First-principles data

Formula; Space group; System; Theory; Remark; Result; measured
CaPt2AlGe; P4/nmm; (100) surface, 8.2 Å film; HSE; -; electronic density of states near the Fermi level (within about 0.2 eV) 0.365 states/eV per atom; -
vacancy-ordered double perovskite Cs2TeBr6; -; point defect I_{Br}, 1 in 24; DSH; -; "calculated largest spacing between adjacent energy levels near the Fermi level 3.657 eV; calculated HOMO-LUMO energy gap ΔEHL 3.657 eV"; undoped Cs2TeBr6 (Fm-3m): optical gap 2.2 eV (optical)
WPt12 (001); Im-3; 7.4 Å film; BLYP; -; calculated bandgap energy 0.0 eV; -
Zr2VCo3; R-3m; -; LAK; doubtful: it includes the strain energy of another functional's geometry; ΔEf 0.0 eV atom⁻¹; -